Relaxed structures from a DFT study of Ag on Sc's site in Sc2O3 (Ia-3)

They can include metastable forms and reference structures, such as a clean host or a free molecule. Learned potentials proposed many of the starting structures, and made any amorphous part.

A periodic cell (AgO48Sc31, charge -2), relaxed in r2SCAN with forces of up to 0.11 eV/Å left:
80
Lattice="0 0 -9.8336 0 9.8336 0 9.8336 0 0" pbc="T T T"
Sc 4.923 4.926 -9.832
Sc 9.831 4.915 -9.833
Sc 7.387 7.042 -9.808
Sc 2.444 7.713 -9.81
Ag 0.262 0.255 -9.573
O 3.502 1.292 -8.889
O 6.29 3.629 -8.905
O 1.393 6.153 -8.906
O 8.29 8.462 -8.731
O 0.944 3.504 -8.541
O 5.85 6.295 -8.531
O 4.047 8.447 -8.54
O 6.154 0.927 -8.439
O 8.674 1.61 -8.414
O 3.636 3.993 -8.432
O 8.536 5.8 -8.44
O 1.421 8.673 -8.222
Sc 4.911 2.451 -7.737
Sc 9.796 7.378 -7.712
Sc 7.713 0.023 -7.391
Sc 2.098 4.912 -7.382
Sc 7.017 4.899 -7.383
Sc 2.828 9.816 -7.369
Sc 9.817 2.465 -7.006
Sc 4.941 7.388 -7.016
O 1.293 0.943 -6.332
O 8.534 3.997 -6.28
O 3.632 5.854 -6.314
O 6.215 8.907 -6.29
O 3.992 1.399 -6.199
O 5.851 3.519 -6.202
O 0.927 6.291 -6.205
O 8.9 8.435 -6.164
O 8.447 1.295 -5.789
O 1.4 3.636 -5.842
O 6.317 6.205 -5.846
O 3.554 8.534 -5.837
Sc 4.926 0.001 -4.91
Sc 2.451 2.097 -4.924
Sc 7.387 2.819 -4.894
Sc 0.001 4.924 -4.908
Sc 4.917 4.919 -4.915
Sc 2.451 7.018 -4.935
Sc 7.39 7.736 -4.902
Sc 0.001 9.831 -4.92
O 6.295 1.304 -3.983
O 3.517 3.632 -3.983
O 8.438 6.203 -3.977
O 1.393 8.537 -4.034
O 0.927 1.394 -3.681
O 8.908 3.542 -3.62
O 3.987 6.317 -3.63
O 5.856 8.439 -3.63
O 3.627 0.929 -3.544
O 6.203 3.985 -3.516
O 1.302 5.85 -3.538
O 8.552 8.89 -3.505
Sc 4.896 2.451 -2.816
Sc 0.027 7.388 -2.791
Sc 2.121 9.796 -2.455
Sc 7.042 0.028 -2.445
Sc 2.819 4.94 -2.446
Sc 7.734 4.93 -2.445
Sc 0.023 2.443 -2.12
Sc 4.931 7.39 -2.099
O 8.462 1.104 -1.543
O 1.294 4.045 -1.386
O 6.202 5.855 -1.397
O 1.102 8.291 -1.371
O 3.67 8.902 -1.397
O 5.798 1.395 -1.297
O 3.996 3.554 -1.299
O 8.888 6.327 -1.282
O 1.61 1.421 -1.159
O 8.435 3.67 -0.934
O 3.542 6.215 -0.926
O 6.329 8.552 -0.945
Sc 4.915 0.002 -0.002
Sc 7.378 2.121 -0.038
Sc 2.465 2.829 -0.016

A periodic cell (AgO48Sc31), relaxed in r2SCAN:
80
Lattice="0 0 -9.8336 0 9.8336 0 9.8336 0 0" pbc="T T T"
Ag 0.006 0.006 -9.829
Sc 4.923 0.007 -9.826
Sc 7.388 2.102 -9.823
Sc 0.006 4.923 -9.828
Sc 4.922 4.923 -9.828
Sc 7.353 7.003 -9.805
Sc 2.457 7.744 -9.832
O 3.534 1.3 -8.89
O 6.328 3.621 -8.895
O 1.383 6.234 -8.881
O 8.213 8.387 -8.671
O 8.916 1.322 -8.548
O 0.945 3.521 -8.546
O 5.83 6.291 -8.525
O 3.95 8.446 -8.539
O 1.222 8.91 -8.462
O 6.212 0.946 -8.431
O 3.648 4.003 -8.423
O 8.543 5.783 -8.438
Sc 4.924 2.467 -7.728
Sc 9.758 7.352 -7.714
Sc 2.812 0.03 -7.374
Sc 2.109 4.935 -7.376
Sc 7.019 4.908 -7.364
Sc 7.696 9.79 -7.339
Sc 0.029 2.462 -7.02
Sc 4.913 7.376 -7.014
O 1.3 0.94 -6.322
O 8.554 3.976 -6.303
O 3.626 5.866 -6.299
O 6.19 8.889 -6.275
O 3.985 1.392 -6.215
O 5.858 3.521 -6.196
O 0.93 6.314 -6.201
O 8.909 8.429 -6.14
O 8.455 1.301 -5.864
O 1.4 3.635 -5.86
O 3.51 8.559 -5.856
O 6.313 6.209 -5.843
Sc 0.005 0.006 -4.911
Sc 4.922 0.006 -4.911
Sc 2.47 2.121 -4.928
Sc 7.395 2.813 -4.912
Sc 0.006 4.923 -4.911
Sc 4.922 4.923 -4.91
Sc 2.45 7.034 -4.909
Sc 7.376 7.725 -4.895
O 6.334 1.287 -3.967
O 3.531 3.637 -3.979
O 8.446 6.212 -3.961
O 1.391 8.546 -3.957
O 0.937 1.417 -3.681
O 8.916 3.532 -3.62
O 3.987 6.326 -3.626
O 5.86 8.455 -3.606
O 3.656 0.958 -3.545
O 6.219 3.98 -3.523
O 1.291 5.869 -3.519
O 8.545 8.906 -3.5
Sc 4.931 2.471 -2.808
Sc 9.818 7.385 -2.801
Sc 2.15 0.055 -2.482
Sc 2.828 4.939 -2.458
Sc 7.736 4.91 -2.445
Sc 7.032 9.815 -2.449
Sc 0.087 2.493 -2.107
Sc 4.92 7.379 -2.095
O 8.623 0.936 -1.361
O 1.302 4.063 -1.386
O 6.197 5.843 -1.399
O 3.634 8.9 -1.389
O 5.896 1.4 -1.284
O 4.015 3.554 -1.296
O 8.899 6.324 -1.276
O 0.928 8.524 -1.273
O 1.632 1.457 -1.149
O 8.461 3.612 -0.941
O 3.518 6.226 -0.925
O 6.311 8.546 -0.932
Sc 2.491 2.843 -0.017

A periodic cell (AgO48Sc31, atomic moments summing to 1.8 μB), relaxed in r2SCAN:
80
Lattice="0 0 -9.8336 0 9.8336 0 9.8336 0 0" pbc="T T T"
Sc 2.455 2.819 -9.824
Sc 2.463 7.722 -9.831
O 3.508 1.291 -8.894
O 6.297 3.633 -8.895
O 1.387 6.196 -8.893
O 8.386 8.517 -8.835
O 8.83 1.436 -8.517
O 0.929 3.522 -8.541
O 5.841 6.312 -8.545
O 3.978 8.443 -8.542
O 6.184 0.94 -8.436
O 3.62 3.986 -8.436
O 8.531 5.848 -8.444
O 1.307 8.836 -8.397
Sc 4.905 2.46 -7.728
Sc 9.82 7.362 -7.718
Sc 2.807 0.008 -7.37
Sc 7.711 0.008 -7.36
Sc 2.098 4.92 -7.373
Sc 7.011 4.921 -7.375
Sc 9.832 2.464 -7.016
Sc 4.909 7.378 -7.021
O 1.282 0.939 -6.315
O 8.534 3.985 -6.31
O 3.619 5.858 -6.309
O 6.194 8.898 -6.306
O 3.972 1.396 -6.204
O 5.844 3.526 -6.206
O 0.926 6.308 -6.202
O 8.885 8.438 -6.194
O 1.386 3.63 -5.851
O 6.3 6.208 -5.852
O 3.515 8.545 -5.852
O 8.432 1.295 -5.845
Sc 4.907 0.001 -4.916
Sc 9.823 0.002 -4.917
Sc 2.448 2.108 -4.917
Sc 7.367 2.816 -4.915
Sc 4.907 4.918 -4.915
Sc 9.824 4.918 -4.916
Sc 2.448 7.021 -4.916
Sc 7.366 7.729 -4.916
O 6.299 1.292 -3.981
O 3.513 3.629 -3.98
O 8.429 6.207 -3.98
O 1.381 8.543 -3.987
O 0.929 1.398 -3.639
O 8.889 3.529 -3.629
O 3.97 6.312 -3.626
O 5.843 8.441 -3.628
O 3.62 0.939 -3.527
O 6.195 3.979 -3.523
O 1.28 5.852 -3.522
O 8.533 8.897 -3.518
Sc 4.905 2.46 -2.812
Sc 9.817 7.372 -2.816
Sc 2.804 4.917 -2.457
Sc 7.716 4.917 -2.459
Sc 2.104 9.829 -2.472
Sc 7.008 9.829 -2.463
Sc 9.828 2.474 -2.114
Sc 4.908 7.377 -2.105
O 8.506 1.001 -1.436
O 1.283 3.988 -1.389
O 6.194 5.852 -1.396
O 3.63 8.898 -1.395
O 5.836 1.394 -1.291
O 3.973 3.525 -1.287
O 8.884 6.315 -1.291
O 0.983 8.402 -1.315
O 1.429 1.321 -0.997
O 8.427 3.641 -0.939
O 3.518 6.205 -0.937
O 6.306 8.546 -0.938
Sc 4.907 0.002 0.001
Ag 9.824 0.002 0
Sc 7.351 2.115 -0.002
Sc 4.906 4.918 0
Sc 9.824 4.918 0
Sc 7.359 7.019 -0.009

A periodic cell (AgO48Sc31, charge +2), relaxed in r2SCAN with forces of up to 0.48 eV/Å left:
80
Lattice="0 0 -9.8336 0 9.8336 0 9.8336 0 0" pbc="T T T"
Ag 0.005 0.013 -9.825
Sc 7.343 2.118 -9.827
Sc 2.479 2.825 -9.791
O 8.509 8.577 -8.956
O 3.533 1.295 -8.904
O 6.314 3.633 -8.893
O 1.395 6.224 -8.89
O 8.945 1.33 -8.577
O 5.853 6.324 -8.557
O 0.932 3.534 -8.54
O 3.931 8.445 -8.546
O 1.256 8.948 -8.508
O 6.223 0.946 -8.442
O 3.627 3.98 -8.44
O 8.543 5.9 -8.447
Sc 4.928 2.466 -7.716
Sc 0.008 7.341 -7.718
Sc 2.823 0.046 -7.354
Sc 2.115 4.929 -7.367
Sc 7.028 4.933 -7.372
Sc 7.715 9.825 -7.347
Sc 0.043 2.483 -7.012
Sc 4.899 7.371 -7.03
O 1.292 0.933 -6.3
O 8.556 3.979 -6.327
O 3.623 5.862 -6.306
O 6.198 8.892 -6.321
O 3.978 1.395 -6.207
O 5.859 3.532 -6.212
O 0.941 6.318 -6.201
O 8.887 8.438 -6.229
O 8.445 1.29 -5.902
O 1.395 3.627 -5.854
O 6.301 6.209 -5.865
O 3.506 8.556 -5.858
Sc 4.916 0 -4.92
Sc 2.468 2.117 -4.906
Sc 7.368 2.806 -4.937
Sc 4.916 4.917 -4.92
Sc 9.832 4.919 -4.919
Sc 2.463 7.026 -4.902
Sc 7.364 7.716 -4.936
Sc -0.001 9.83 -4.918
O 6.325 1.276 -3.981
O 3.531 3.624 -3.973
O 8.434 6.206 -3.984
O 1.388 8.541 -3.934
O 0.944 1.396 -3.611
O 8.89 3.515 -3.638
O 3.972 6.301 -3.626
O 5.852 8.436 -3.632
O 3.634 0.942 -3.518
O 6.207 3.971 -3.534
O 1.276 5.854 -3.511
O 8.536 8.899 -3.535
Sc 4.934 2.461 -2.809
Sc 9.788 7.349 -2.83
Sc 2.117 0.008 -2.495
Sc 2.803 4.901 -2.467
Sc 7.716 4.904 -2.473
Sc 7.005 9.788 -2.485
Sc 9.822 2.49 -2.121
Sc 4.903 7.366 -2.12
O 1.289 3.932 -1.392
O 6.204 5.852 -1.4
O 3.606 8.887 -1.398
O 8.575 0.881 -1.328
O 5.9 1.389 -1.292
O 3.977 3.508 -1.28
O 8.899 6.299 -1.297
O 0.879 8.509 -1.258
O 8.435 3.608 -0.95
O 1.328 1.258 -0.89
O 3.514 6.199 -0.946
O 6.3 8.536 -0.936
Sc 4.916 4.918 -0.002
Sc 9.832 4.915 -0.002
Sc 7.35 7.005 -0.045
Sc 2.489 7.715 -0.011
Sc 4.916 9.832 -0.003

A periodic cell (AgO48Sc31, charge -1, atomic moments summing to 0.9 μB), relaxed in r2SCAN with forces of up to 0.10 eV/Å left:
80
Lattice="0 0 -9.8336 0 9.8336 0 9.8336 0 0" pbc="T T T"
Ag 0.01 0.012 -9.824
Sc 4.926 0.01 -9.825
Sc 2.46 2.815 -9.826
Sc 0.009 4.927 -9.825
Sc 4.924 4.924 -9.825
Sc 7.391 7.036 -9.823
Sc 2.475 7.728 -9.775
O 3.518 1.293 -8.882
O 6.31 3.634 -8.898
O 1.411 6.162 -8.894
O 8.41 8.514 -8.813
O 8.823 1.473 -8.523
O 0.95 3.516 -8.534
O 5.864 6.308 -8.533
O 4.058 8.45 -8.531
O 6.203 0.947 -8.438
O 3.64 3.986 -8.428
O 8.547 5.841 -8.437
O 1.437 8.696 -8.218
Sc 4.923 2.457 -7.726
Sc 0.021 7.371 -7.695
Sc 7.738 0.018 -7.377
Sc 2.116 4.912 -7.368
Sc 7.031 4.918 -7.377
Sc 2.834 9.818 -7.356
Sc 0.008 2.46 -7.021
Sc 4.944 7.387 -7.008
O 1.3 0.949 -6.31
O 8.553 3.988 -6.303
O 3.64 5.862 -6.302
O 6.223 8.912 -6.299
O 4 1.409 -6.186
O 5.862 3.532 -6.2
O 0.948 6.296 -6.187
O 8.904 8.446 -6.177
O 8.45 1.302 -5.835
O 1.401 3.633 -5.843
O 6.326 6.211 -5.842
O 3.556 8.541 -5.826
Sc 0.009 0.009 -4.909
Sc 4.925 0.008 -4.908
Sc 2.461 2.108 -4.914
Sc 7.385 2.825 -4.903
Sc 0.009 4.925 -4.909
Sc 4.924 4.925 -4.908
Sc 2.465 7.028 -4.911
Sc 7.389 7.743 -4.904
O 6.294 1.312 -3.991
O 3.523 3.641 -3.974
O 8.451 6.22 -3.972
O 1.399 8.551 -3.982
O 0.945 1.404 -3.641
O 8.904 3.556 -3.629
O 3.989 6.319 -3.617
O 5.852 8.442 -3.63
O 3.627 0.94 -3.517
O 6.211 3.991 -3.513
O 1.298 5.862 -3.515
O 8.553 8.902 -3.508
Sc 4.906 2.466 -2.81
Sc 0.011 7.39 -2.795
Sc 7.017 0.034 -2.462
Sc 2.113 -0.001 -2.439
Sc 2.82 4.936 -2.438
Sc 7.735 4.938 -2.448
Sc 9.83 2.479 -2.121
Sc 4.925 7.395 -2.091
O 8.412 1.157 -1.598
O 1.304 4.01 -1.38
O 6.211 5.866 -1.387
O 3.648 8.904 -1.377
O 5.793 1.401 -1.287
O 3.985 3.541 -1.284
O 8.9 6.335 -1.282
O 1.027 8.38 -1.293
O 1.442 1.337 -1.003
O 8.44 3.688 -0.923
O 3.542 6.218 -0.917
O 6.333 8.558 -0.934
Sc 7.375 2.123 -0.042

A periodic cell (AgO48Sc31, charge +1, atomic moments summing to 0.9 μB), relaxed in r2SCAN:
80
Lattice="0 0 -9.8336 0 9.8336 0 9.8336 0 0" pbc="T T T"
Ag 0.006 0.006 -9.828
Sc 4.923 0.007 -9.827
Sc 7.364 2.113 -9.823
Sc 2.487 2.835 -9.816
Sc 0.006 4.923 -9.828
Sc 4.922 4.923 -9.828
O 3.537 1.301 -8.892
O 6.325 3.633 -8.889
O 1.395 6.229 -8.882
O 8.374 8.493 -8.814
O 8.929 1.335 -8.557
O 0.942 3.532 -8.538
O 5.849 6.316 -8.539
O 3.951 8.447 -8.538
O 1.247 8.923 -8.475
O 6.222 0.949 -8.431
O 3.639 3.995 -8.427
O 8.546 5.846 -8.437
Sc 4.929 2.471 -7.72
Sc 9.812 7.348 -7.712
Sc 2.824 0.038 -7.361
Sc 2.116 4.935 -7.365
Sc 7.024 4.925 -7.362
Sc 7.712 9.812 -7.339
Sc 0.039 2.473 -7.01
Sc 4.911 7.375 -7.015
O 1.303 0.938 -6.307
O 8.557 3.982 -6.313
O 3.629 5.866 -6.298
O 6.2 8.893 -6.296
O 3.987 1.396 -6.208
O 5.861 3.529 -6.2
O 0.94 6.318 -6.195
O 8.9 8.434 -6.18
O 8.451 1.299 -5.878
O 1.4 3.633 -5.853
O 3.514 8.559 -5.851
O 6.311 6.212 -5.847
Sc 0.006 0.006 -4.912
Sc 4.922 0.006 -4.911
Sc 2.473 2.121 -4.912
Sc 7.384 2.816 -4.92
Sc 0.006 4.923 -4.911
Sc 4.922 4.923 -4.91
Sc 2.461 7.031 -4.901
Sc 7.373 7.724 -4.91
O 6.331 1.287 -3.971
O 3.533 3.634 -3.975
O 8.445 6.213 -3.968
O 1.393 8.548 -3.944
O 0.946 1.411 -3.642
O 8.906 3.528 -3.626
O 3.984 6.317 -3.622
O 5.859 8.45 -3.614
O 3.646 0.953 -3.525
O 6.216 3.979 -3.523
O 1.287 5.864 -3.509
O 8.543 8.908 -3.515
Sc 4.933 2.472 -2.807
Sc 9.806 7.373 -2.811
Sc 2.134 0.033 -2.483
Sc 2.822 4.922 -2.459
Sc 7.728 4.911 -2.457
Sc 7.021 9.808 -2.461
Sc 0.034 2.497 -2.11
Sc 4.915 7.375 -2.103
O 1.3 4 -1.386
O 6.206 5.851 -1.393
O 3.625 8.898 -1.39
O 8.598 0.923 -1.346
O 5.894 1.4 -1.285
O 3.996 3.53 -1.282
O 8.903 6.314 -1.284
O 0.915 8.512 -1.265
O 1.471 1.353 -1.007
O 8.45 3.616 -0.94
O 3.521 6.214 -0.931
O 6.308 8.545 -0.931
Sc 7.358 7.011 -0.006
Sc 2.48 7.733 0.001

A periodic cell (AgO48Sc31, charge -2), relaxed in r2SCAN with forces of up to 0.10 eV/Å left:
80
Lattice="0 0 -9.8336 0 9.8336 0 9.8336 0 0" pbc="T T T"
Sc 4.906 4.924 -9.824
Sc 2.459 7.73 -9.825
Sc 4.902 9.805 -9.802
O 3.686 1.422 -9.121
O 6.305 3.617 -8.904
O 1.397 6.172 -8.914
O 8.383 8.534 -8.898
O 4.085 8.252 -8.675
O 8.893 1.39 -8.553
O 1.169 8.787 -8.55
O 0.929 3.521 -8.546
O 8.549 5.835 -8.459
O 5.885 6.275 -8.535
O 6.221 0.92 -8.435
O 3.618 4.008 -8.439
Sc 4.891 2.427 -7.748
Sc 9.825 7.372 -7.741
Sc 2.098 4.92 -7.378
Sc 7.015 4.919 -7.378
Ag 2.777 9.81 -7.358
Sc 7.73 9.832 -7.379
Sc 9.823 2.464 -7.019
Sc 4.895 7.406 -7.009
O 8.549 4.001 -6.3
O 3.618 5.828 -6.313
O 6.222 8.911 -6.321
O 1.169 1.049 -6.21
O 5.884 3.562 -6.221
O 0.929 6.317 -6.21
O 8.894 8.441 -6.205
O 4.087 1.579 -6.081
O 8.381 1.299 -5.86
O 1.398 3.665 -5.844
O 6.305 6.22 -5.849
O 3.697 8.406 -5.622
Sc 4.907 0.032 -4.95
Sc 9.828 0.022 -4.925
Sc 2.459 2.107 -4.935
Sc 7.361 2.824 -4.922
Sc 0.003 4.925 -4.92
Sc 4.908 4.91 -4.93
Sc 2.472 7.017 -4.912
Sc 7.362 7.742 -4.916
O 6.324 1.307 -3.958
O 3.513 3.636 -3.971
O 8.428 6.208 -3.983
O 1.377 8.549 -4
O 0.926 1.391 -3.588
O 8.894 3.528 -3.625
O 3.991 6.282 -3.613
O 5.867 8.449 -3.622
O 3.617 0.945 -3.506
O 6.2 3.984 -3.524
O 1.28 5.855 -3.513
O 8.535 8.897 -3.519
Sc 4.909 2.45 -2.809
Sc 9.829 7.387 -2.827
Sc 2.096 0.001 -2.462
Sc 7.01 0.001 -2.459
Sc 2.814 4.916 -2.46
Sc 7.723 4.915 -2.462
Sc 9.827 2.447 -2.096
Sc 4.909 7.385 -2.111
O 8.533 0.941 -1.402
O 1.28 3.975 -1.409
O 6.2 5.846 -1.398
O 3.616 8.891 -1.415
O 5.865 1.387 -1.297
O 3.99 3.548 -1.306
O 8.893 6.305 -1.299
O 0.927 8.444 -1.335
O 6.322 8.528 -0.961
O 1.376 1.287 -0.923
O 8.427 3.626 -0.939
O 3.511 6.199 -0.949
Sc 7.359 2.092 -0.004
Sc 2.474 2.816 -0.006
Sc 0.004 4.91 -0.005
Sc 7.361 7.011 -0.003
Sc 9.83 9.814 0.001

A periodic cell (AgO48Sc31), relaxed in r2SCAN with forces of up to 0.13 eV/Å left:
80
Lattice="0 0 -9.8336 0 9.8336 0 9.8336 0 0" pbc="T T T"
Sc 4.926 0.034 -9.826
Sc 4.9 4.932 -9.827
Sc 7.361 7.026 -9.826
Sc 2.45 7.731 -9.833
O 3.689 1.447 -9.152
O 6.298 3.634 -8.9
O 1.372 6.216 -8.888
O 8.46 8.536 -8.891
O 8.898 1.396 -8.551
O 0.92 3.534 -8.545
O 5.818 6.343 -8.536
O 3.904 8.527 -8.453
O 6.236 0.93 -8.435
O 3.609 4.015 -8.444
O 8.516 5.841 -8.428
O 1.251 8.879 -8.429
Sc 4.897 2.44 -7.791
Sc 9.804 7.33 -7.695
Sc 2.093 4.91 -7.368
Sc 6.987 4.913 -7.37
Ag 2.629 9.824 -7.369
Sc 7.742 9.825 -7.369
Sc 9.804 2.489 -7.044
Sc 4.895 7.383 -6.952
O 1.249 0.938 -6.312
O 3.899 1.29 -6.292
O 8.515 3.979 -6.312
O 3.609 5.811 -6.293
O 6.233 8.888 -6.303
O 5.816 3.479 -6.205
O 0.92 6.289 -6.193
O 8.896 8.421 -6.187
O 8.458 1.283 -5.849
O 1.371 3.606 -5.849
O 6.296 6.189 -5.838
O 3.675 8.381 -5.603
Sc 2.45 2.09 -4.91
Sc 7.36 2.795 -4.917
Sc 4.9 4.888 -4.913
Sc 9.823 4.903 -4.903
Sc 2.467 6.984 -4.884
Sc 7.372 7.708 -4.904
Sc 4.924 9.784 -4.91
Sc 9.811 9.796 -4.882
O 6.315 1.28 -3.977
O 3.508 3.6 -3.992
O 8.435 6.194 -3.966
O 1.379 8.531 -3.957
O 0.937 1.386 -3.638
O 8.884 3.51 -3.628
O 3.989 6.259 -3.591
O 5.877 8.426 -3.606
O 3.628 0.937 -3.531
O 6.201 3.965 -3.523
O 1.271 5.832 -3.502
O 8.546 8.884 -3.51
Sc 4.918 2.45 -2.806
Sc -0.001 7.356 -2.795
Sc 2.815 4.91 -2.453
Sc 7.712 4.908 -2.454
Sc 2.117 9.828 -2.453
Sc 7.019 9.828 -2.453
Sc -0.001 2.463 -2.11
Sc 4.917 7.369 -2.1
O 8.547 0.937 -1.395
O 1.273 3.986 -1.404
O 6.201 5.852 -1.384
O 3.63 8.885 -1.374
O 5.883 1.397 -1.302
O 3.99 3.563 -1.317
O 8.883 6.307 -1.278
O 0.936 8.436 -1.268
O 1.381 1.291 -0.946
O 8.436 3.625 -0.938
O 3.509 6.221 -0.915
O 6.318 8.54 -0.933
Sc 9.813 0.025 -0.025
Sc 7.372 2.111 -0.001
Sc 2.47 2.838 -0.02
Sc 9.824 4.918 -0.002

A periodic cell (AgO48Sc31, atomic moments summing to 1.8 μB), relaxed in r2SCAN with forces of up to 0.11 eV/Å left:
80
Lattice="0 0 -9.8336 0 9.8336 0 9.8336 0 0" pbc="T T T"
Sc 7.37 2.1 -9.83
Sc 4.904 4.917 -9.828
Sc 9.818 4.913 -9.83
Sc 7.365 7.018 -9.828
O 3.57 1.339 -9.001
O 6.304 3.625 -8.894
O 1.381 6.191 -8.896
O 8.436 8.537 -8.891
O 4.011 8.392 -8.559
O 8.891 1.389 -8.542
O 0.922 3.524 -8.54
O 5.84 6.31 -8.535
O 1.26 8.85 -8.473
O 6.209 0.929 -8.437
O 3.615 3.985 -8.438
O 8.53 5.846 -8.435
Sc 4.915 2.456 -7.751
Sc 9.826 7.359 -7.716
Sc 2.096 4.911 -7.369
Sc 7.011 4.912 -7.37
Ag 2.811 9.827 -7.372
Sc 7.726 9.825 -7.37
Sc 9.825 2.461 -7.024
Sc 4.915 7.366 -6.99
O 1.26 0.97 -6.269
O 8.53 3.975 -6.306
O 3.616 5.839 -6.3
O 6.208 8.89 -6.302
O 4.011 1.425 -6.184
O 5.84 3.512 -6.205
O 0.922 6.299 -6.198
O 8.891 8.429 -6.198
O 8.434 1.282 -5.85
O 1.381 3.63 -5.842
O 6.303 6.196 -5.844
O 3.569 8.481 -5.741
Sc 2.438 2.104 -4.9
Sc 7.366 2.802 -4.914
Sc 4.904 4.904 -4.912
Sc 9.818 4.907 -4.91
Sc 2.437 6.995 -4.899
Sc 7.371 7.721 -4.909
Sc 4.924 9.823 -4.906
Sc 9.826 9.816 -4.909
O 6.309 1.286 -3.967
O 3.513 3.62 -3.976
O 8.427 6.199 -3.972
O 1.379 8.533 -3.97
O 0.928 1.386 -3.616
O 8.884 3.514 -3.624
O 3.972 6.293 -3.616
O 5.852 8.433 -3.619
O 3.621 0.936 -3.518
O 6.196 3.971 -3.52
O 1.272 5.84 -3.51
O 8.536 8.889 -3.516
Sc 4.909 2.453 -2.803
Sc 9.821 7.367 -2.804
Sc 2.806 4.91 -2.453
Sc 7.715 4.909 -2.454
Sc 2.1 9.828 -2.453
Sc 7.019 9.828 -2.453
Sc 9.82 2.453 -2.102
Sc 4.909 7.367 -2.103
O 8.535 0.933 -1.389
O 1.272 3.978 -1.397
O 6.196 5.847 -1.387
O 3.622 8.886 -1.388
O 5.852 1.39 -1.286
O 3.972 3.526 -1.29
O 8.883 6.304 -1.283
O 0.927 8.436 -1.291
O 1.379 1.29 -0.935
O 8.427 3.621 -0.935
O 3.513 6.2 -0.932
O 6.31 8.535 -0.939
Sc 9.827 0.005 0.001
Sc 2.437 2.826 -0.005
Sc 2.438 7.716 -0.009
Sc 4.925 9.83 0.001

A periodic cell (AgO48Sc31, charge +2), relaxed in r2SCAN with forces of up to 0.24 eV/Å left:
80
Lattice="0 0 -9.8336 0 9.8336 0 9.8336 0 0" pbc="T T T"
O 3.444 1.276 -8.899
O 6.309 3.64 -8.896
O 1.378 6.215 -8.892
O 8.506 8.543 -8.895
O 0.921 3.542 -8.552
O 6.204 0.941 -8.452
O 8.895 1.391 -8.55
O 5.811 6.348 -8.547
O 3.999 8.507 -8.484
O 3.621 3.961 -8.449
O 8.52 5.856 -8.425
O 1.375 8.893 -8.416
Sc 4.94 2.481 -7.761
Sc 9.824 7.33 -7.7
Sc 2.106 4.908 -7.374
Sc 7.02 4.907 -7.376
Ag 2.837 9.824 -7.376
Sc 7.737 9.82 -7.375
Sc 9.825 2.48 -7.055
Sc 4.941 7.335 -6.988
O 1.366 0.917 -6.334
O 3.999 1.302 -6.267
O 8.521 3.955 -6.324
O 3.621 5.856 -6.298
O 6.204 8.871 -6.298
O 5.81 3.466 -6.203
O 0.921 6.274 -6.198
O 8.895 8.418 -6.202
O 8.501 1.266 -5.858
O 1.381 3.598 -5.858
O 6.309 6.175 -5.853
O 3.451 8.54 -5.848
Sc 2.447 2.107 -4.887
Sc 7.38 2.782 -4.919
Sc 4.907 4.899 -4.907
Sc 9.814 4.889 -4.912
Sc 2.406 6.975 -4.893
Sc 7.387 7.699 -4.912
Sc 4.958 9.793 -4.878
Sc 9.828 9.772 -4.896
O 6.313 1.263 -3.989
O 3.517 3.612 -3.982
O 8.438 6.19 -3.97
O 1.391 8.516 -3.949
O 0.944 1.38 -3.66
O 8.88 3.503 -3.639
O 3.964 6.303 -3.631
O 5.859 8.42 -3.622
O 3.639 0.927 -3.545
O 6.2 3.957 -3.533
O 1.271 5.826 -3.518
O 8.55 8.882 -3.522
Sc 4.916 2.456 -2.81
Sc 9.825 7.349 -2.79
Sc 2.804 4.905 -2.46
Sc 7.709 4.905 -2.46
Sc 2.121 9.823 -2.459
Sc 7.039 9.824 -2.459
Sc 9.823 2.462 -2.127
Sc 4.915 7.355 -2.108
O 8.55 0.931 -1.391
O 1.269 3.985 -1.399
O 6.2 5.854 -1.386
O 3.639 8.886 -1.372
O 5.859 1.395 -1.294
O 3.963 3.507 -1.286
O 8.878 6.309 -1.28
O 0.944 8.432 -1.258
O 1.392 1.298 -0.97
O 8.437 3.621 -0.948
O 3.516 6.199 -0.937
O 6.313 8.551 -0.927
Sc 0 0.038 -0.022
Sc 4.961 0.016 -0.038
Sc 7.385 2.115 -0.002
Sc 2.407 2.841 -0.026
Sc 4.905 4.913 -0.01
Sc 9.812 4.923 -0.007
Sc 7.38 7.031 0
Sc 2.448 7.705 -0.033
